Computed values

crystal  symmetry  functional  remark  result  experiment
orthorhombic ClF$_{3}$  Pnma  r2SCAN+rVV10  -  ΔH$_{f}$ -0.73 eV/atom  -
monoclinic RbCr$_{2}$F$_{6}$  C2/c  r2SCAN+U  -  volume 15.5 Å³/atom  -
monoclinic BaFeTeO$_{6}$  C2/c  r2SCAN+U  the magnetic order is undecided  magnetic moment 0.44 μB per atom  -
monoclinic RbMn$_{2}$AlO$_{6}$  P2/m  r2SCAN+rVV10  -  volume 13.9 Å³/atom  -
c-Na$_{3}$PS$_{4}$  -  r2SCAN  -  calculated bandgap energy 2.69 eV  Na3PS4 (P-421c): band gap = 4.05 eV (powder, UV-vis diffuse reflectance)
Na2FeTeO6  R3  r2SCAN+U  -  ΔH$_{f}$ -1.54 eV/atom  -
Pa2U2Sb3  P-4m2  PBE  -  mass density 10.77 g cm⁻³; formation energy ΔE$_{cp}$ relative to the most competing phases 423 meV/atom; crystal binding energy relative to isolated atoms 4.89 eV/atom; Fermi-level density of states 2.65 per eV per atom  -
monoclinic Zn$_{2}$NiMn$_{3}$O$_{8}$  C2/m  r2SCAN  -  magnetic moment 0.64 μB per atom  -
hexagonal LiWN$_{2}$  P6$_{3}$/mmc  r2SCAN  -  ΔH$_{f}$ -0.69 eV/atom  -
AlLiSe₂  Pna2₁, No. 33  r2SCANh  -  ΔH$_{f}$ -1.30 eV/atom  -
hexagonal HfPtGa  P6$_{3}$mc  the learned potential PET-MAD, at its own relaxed structure and not DFT's  -  MLIP-relaxed volume 18.78 Å³/atom; formation energy from a machine learning potential at its own optimized geometries -0.943 eV/atom; ML-potential decomposition energy (negative if stable, all structures relaxed with the same potential) 104 meV/atom  -
monoclinic BaSiB$_{2}$O$_{6}$  P2$_{1}$/c  r2SCAN  -  mass density 4.16 g cm⁻³; crystal binding energy relative to isolated atoms 6.56 eV/atom  -
orthorhombic LiFe$_{2}$Br$_{6}$  Pnnm  r2SCAN+U+rVV10  -  volume 24.4 Å³/atom  -
scheelite-type LuVO$_{4}$  I4$_{1}$/a  r2SCAN  -  calculated bandgap energy 2.94 eV  LuVO4 (I41/amd): band gap = 3.8 eV (single crystal)
monoclinic NaCl$_{3}$  Pc  r2SCAN  -  mass density 1.93 g cm⁻³; formation energy ΔE$_{cp}$ relative to the most competing phases 60 meV/atom; crystal binding energy relative to isolated atoms 2.29 eV/atom  -
rhombohedral Li$_{2}$HfTeO$_{6}$  R3  r2SCANh  -  magnetic moment 0.00 μB per atom  -